Computed values

At the MACE-MPA-0 (machine-learned potential) level, NbNi2 in Cmcm shows a lowest optical phonon frequency at Γ (imaginary shown as negative) of 66.62 cm-1.
At the PBEsol+SOC level, Mn replacing Y in Y<sub>2</sub>C<sub>3</sub>N<sub>6</sub> in C2/m (with 25% manganese) shows a total spin moment per cell of 3.999 μ_B, a maximum site-projected spin moment of 3.767 μ_B and a largest absolute orbital contribution to an atom's magnetic moment of 0.015 μ_B.
At the PBEsol+DMFT level, the (10-10) facet of FeB<sub>4</sub> (iron tetraboride) in P6<sub>3</sub>/mmc (9.9 Å thick film) shows a calculated E<sub>g</sub> of 0.00 eV. In the lab, bulk FeB4 (Pnnm) shows a band gap of 0 eV (a metal, no gap).
According to HSE12s, Nb<sub>3</sub>WMo<sub>6</sub>(010) surface in P2<sub>1</sub>/m (6.7 Å thick film) has a vacuum work function of 4.70 eV.
At the PBEsol level, In replacing Pb (site 2 of 3) in Pb<sub>3</sub>CdSnTe<sub>5</sub> in Cm (substituted fraction x = 1/9) shows a substitution energy of 0.32 eV.
At the HSE06 level, Mn<sub>3</sub>Zn<sub>2</sub>Ga<sub>2</sub> in C2/m shows a calculated E<sub>g</sub> of 0.00 eV.
At the PET-MAD-S 1.6 (machine-learned potential) level, a neutral Zr antisite on the La site in La<sub>2</sub>ZrPd<sub>9</sub> in P4/mmm (relative to the pure elements, supercell of 24 atoms) shows a formation energy of 0.30 eV.
According to MS-PBEl, FePt<sub>4</sub>(10-11) surface in R-3m (9.4 Å thick film) has a density of states N(E) averaged over approximately E<sub>F</sub> ± 0.2 eV of 1.159 states/eV per atom, a DOS spin polarization near E<sub>F</sub> of -6.46 % and a maximum site-projected spin moment of 3.302 μ_B.
According to PBEsol+D3(BJ)+SOC, AsSeCl in P3m1 has a harmonic average of the effective mass of holes over crystal directions of 0.670 m₀.
At the HSEsol level, the (0001) surface of MgNi2Cu3 in R-3m (12.5 Å film) (remark: doubtful) shows a density of states N(E) averaged over approximately E<sub>F</sub> ± 0.2 eV of 0.473 states/eV per atom.
According to PBEsol, the (001) facet of ThCl<sub>4</sub> (thorium tetrachloride) in I4<sub>1</sub>/a (12.8 Å thick film) has an electron affinity (EA) of 4.53 eV.
At the r2SCAN level, Sc<sub>3</sub>Ir<sub>2</sub>Co in P-3m1 shows a density of states N(E) averaged over approximately E<sub>F</sub> ± 0.4 eV of 0.330 states/eV per atom, a DOS spin polarization near E<sub>F</sub> of 8.54 %, a polycrystalline shear modulus in the Voigt-Reuss-Hill approximation of 73.10 GPa, a Young's modulus E in the Hill approximation of 188.7 GPa, an elastic stiffness constant C<sub>11</sub> of 250.8 GPa and an elastic stiffness constant C<sub>12</sub> of 101.1 GPa.